r2SCAN+rVV10 predicts that VO$_{2}$F in Cc has a computed least direct gap of 1.89 eV.
r²SCAN predicts that CaAuSb in P6$_{3}$/mmc has a volume of 25.6 Å³ per atom. As measured, it has a volume of 23.85 Å³/atom (diffraction).
DD-r2SCANH with spin-orbit coupling gives Ba2ZnO2Br2 in C2/m an excess of the least direct gap over the band gap by DD-r2SCANH of 0.00 eV.
r2SCAN+rVV10 gives KZnScSe$_{3}$ in Cmcm (remark: without LO-TO splitting) a top optical phonon of 274 cm⁻¹.